Calculated properties

PBEsol predicts that alpha-W has a volume of 15.7 Å³ per atom. As measured, W (Im-3m) has a volume of 15.85 Å³/atom (298 K, diffraction).
PBE+D3 gives rock-salt KBr (Fm-3m, #225) a volume of 36.7 Å³ per atom. Experiment gives KBr (Fm-3m) a volume of 35.69 Å³/atom (diffraction).
PET-OMat-S (machine-learned potential) gives Al2ZnO4 spinel (uniaxially strained by +2.4% along [001]) a volume of 9.8 Å³ per atom. In experiments on unstrained Al2ZnO4 (Fd-3m), the volume is 9.44 Å³/atom (diffraction).
LDA gives rock-salt HfN (Fm-3m) (at 20 GPa) a volume of 10.5 Å³ per atom. In the lab, HfN (Fm-3m) at ambient pressure shows a volume of 11.53 Å³/atom (diffraction).